Compound  Symmetry  Method  Remark  Result  experiment
V4Zn2O9  C2/c  r²SCAN+U  the magnetic order is undecided  largest atomic moment 1.47 μB; magnetisation 0.00 T; lead of parallel spins over the best other order -5 meV per magnetic atom  -
orthorhombic SiS2  Ibam  r²SCAN+rVV10  -  volume 24.3 Å³ per atom  volume 24.65 Å³/atom (diffraction)